Simulation summary

## ZrBeSi in P63/mmc, No. 194, (11-20) face, slab thickness = 3.7 Å
revTPSS results
work function: 4.2 eV

## IrRhAl2 in P4/mmm, No. 123, (110) face, slab thickness = 8.4 Å
LDA results
work function: 5.2 eV

## NbAs2 in C2/m, No. 12, neutral interstitial B atom (B_i), supercell of 36 atoms, under niobium-rich conditions
PET-OMAD-S+D3(BJ) (machine-learned potential) results
defect formation enthalpy ΔHf: 1.7 eV

## vacancy-ordered double perovskite Cs2TeCl6 in Fm-3m, No. 225, (111) face, slab thickness = 18.1 Å
HSE06@PBE results
electron affinity (EA): 3.1 eV

## LaTe2 in Pma2, No. 28, (100) face, slab thickness = 20.3 Å
GGA-PBEsol results
work function: 4.5 eV

## Ta3WC2 in P3m1, No. 156, neutral vacant C site (Vac_C) (next to 3 Ta and 3 W), 24-atom supercell, referenced to the pure elements
SCAN results
remark: doubtful: it includes the strain energy of another functional's geometry
defect formation enthalpy ΔHf: 2.5 eV

## Ti, (111) film, about 14 Å thick, with tantalum in place of the outermost titanium
GGA-PBE results
average DOS within approximately ±0.2 eV of the Fermi level: 1.660 states/eV per atom

## ordered Ge0.5Si0.5C in R3m, No. 160, In on the Si site (In_Si), sublattice concentration 1/7
GGA-PBE results
a-axis lattice constant: 3.196 Å
c: 16.50 Å
average distance from the impurity site to the 3 nearest atoms: 2.208 Å
lattice volume change on a per-atom basis: 3.030 %

## KSbO2 in C2/c, No. 15, (001) face, slab thickness = 6.9 Å
GGA-PBEsol results
surface formation energy: 0.3 J m-2

## Au, (311) film, about 9 Å thick, with Pt for the outermost Au
r²SCAN results
average DOS within approximately ±0.2 eV of the Fermi level: 0.498 states/eV per atom

## spinel Sn3N4, neutral vacant N site (Vac_N), 28 atoms/cell
WC results
remark: doubtful
net magnetic moment of the simulation cell (spin only): 0.334 μ_B
largest on-site spin moment: 0.053 μ_B

## BiSbTe3 in R3m, No. 160, sheet, 2-layer slab
PBE+D3(BJ) results
calculated energy band gap: 0.5 eV

## ordered PbS0.5Te0.5 in C2/m, No. 12
GGA-PBEsol results
minimum interatomic distance: 2.893 Å

## WC-type NbN in P-6m2, No. 187
GGA-PBEsol results
V/N: 11 Å³ per atom
measured: volume = 10.44 Å³/atom (diffraction)

## Pt2Al3 in P-3m1, No. 164, neutral vacant Al site (Vac_Al) (6-fold site), 30 atoms/cell
GGA-PBE results
remark: doubtful
average DOS within approximately ±0.4 eV of the Fermi level: 0.226 states/eV per atom

## CrGaS2Br2 in Pmm2, sheet, 1 layer
GGA-PBEsol results
electron affinity (EA): 5.5 eV

## ordered In0.5Ga0.5Se in P63mc, No. 186, Hg on the Ga site (Hg_Ga), -1.5% biaxial strain in the (0001) plane, 1/8 doping
optB88-vdW results
remark: doubtful: the moment doesn't fit the electron count, so bands are partly filled on this k-mesh
net magnetic moment of the simulation cell (spin only): 0.538 μ_B
largest on-site spin moment: 0.028 μ_B

## AgCuIn4 in I422, No. 97, (100) face, slab thickness = 13.8 Å
GGA-PBE results
work function: 3.9 eV

## Ba2CaPbNb4O12 in I4/mmm
SevenNet-0 (machine-learned potential) results
Debye temperature from elastic constants: 420.9 K

## HfTiN in Cmmm, No. 65, (100) face, slab thickness = 6.9 Å
GGA-PBEsol results
surface formation energy: 2.3 J m-2

## α-GeS, sheet, 1 monolayer
rev-vdW-DF2 results
average nearest-neighbor distance: 2.413 Å
z_max − z_min of the atomic positions: 2.590 Å
a-axis lattice constant: 3.629 Å
unit-cell edge length b: 4.423 Å

## Pb4SnSe5 in I4/mmm, No. 139, (110) face, slab thickness = 6.1 Å
GGA-PBEsol results
electron affinity (EA): 3.3 eV

## B2 NiAl in Pm-3m, (110) surface, 10.0 Å film
LDA results
average nearest-neighbor distance: 2.418 Å
geometric slab thickness excluding atomic radii: 8.185 Å
minimum interatomic distance: 2.368 Å

## ZrSiC2 in R3m, No. 160
LDA results
directional harmonic mean hole mass ⟨1/mh*⟩⁻¹: 0.791 m_0

## 2H-WS2, sheet, 3-layer slab
r²SCAN results
electron affinity (EA): 4.0 eV
measured: WS2 (R3m): electron affinity = 3.62 eV (film, 1 layer, inverse photoemission with UPS)

## Cu, (001) face, slab thickness = 5.3 Å
GGA-PBEsol results
average DOS within approximately ±0.2 eV of the Fermi level: 0.318 states/eV per atom

## In6Te3Se2S in Cm, No. 8, sheet, 2-layer slab
PBE+D3(BJ) results
average nearest-neighbor distance: 2.708 Å
z_max − z_min of the atomic positions: 14.01 Å
avg. interlayer spacing: 8.482 Å

## SnNbS4 in P3m1, No. 156, Cr on the Nb site (Cr_Nb), sublattice concentration 1/4
rev-vdW-DF2 results
average DOS within approximately ±0.4 eV of the Fermi level: 0.261 states/eV per atom
spin polarization near EF: -3.21 %
net magnetic moment of the simulation cell (spin only): 2.743 μ_B
largest on-site spin moment: 2.647 μ_B

## beta-RuP4 in P-1, No. 2
GGA-PBE results
V/N: 16 Å³ per atom
measured: volume = 15.44 Å³/atom (diffraction)

## ordered Zr0.5Hf0.5Si in P21/m, No. 11, (010) face, slab thickness = 5.6 Å
GGA-PBEsol results
work function: 3.8 eV

## MoN in P63/mmc, No. 194, (10-10) face, slab thickness = 12.3 Å
GGA-PBE results
remark: doubtful: it includes the strain energy of another functional's geometry
surface formation energy: 2.1 J m-2

## CdZnSSe in R3m, No. 160, (11-20) face, slab thickness = 8.0 Å
GGA-PBEsol results
calculated minimum direct energy gap: 1.755 eV
measured: Cd0.5Zn0.5S0.5Se0.5 (wurtzite, P63mc): band gap = 2.45 eV (film, 300 K, optical transmission)